DFT results

Q: What does PET-OMat-S (machine-learned potential) give for monoclinic Cu2NiRu [No. 8] (under biaxial strain of -1% in the (100) plane)?
A: The energy relative to the unstrained structure is 2.792 meV atom⁻¹ and the average in-plane stress (tensile positive) is -3.771 GPa.

Q: What does HSEsol give for tetragonal zirconium titanate [No. 119] (under uniaxial strain of +3% in the [001] direction, other dimensions fixed)?
A: The theoretical energy gap is 3.59 eV.
Experiment gives unstrained ZrTiO4 (alloy, Pbcn) a band gap of 3.65 eV (diffuse reflectance at room temperature).

Q: What does SCAN give for tetragonal Al2GaInN4 [No. 111]?
A: The theoretical energy gap is 2.17 eV.

Task: estimate the LDA result for Al2PAs [R3m].
Answer: elastic stiffness constant C13 41.43 GPa, elastic stiffness constant C33 160.9 GPa and elastic stiffness constant C44 40.42 GPa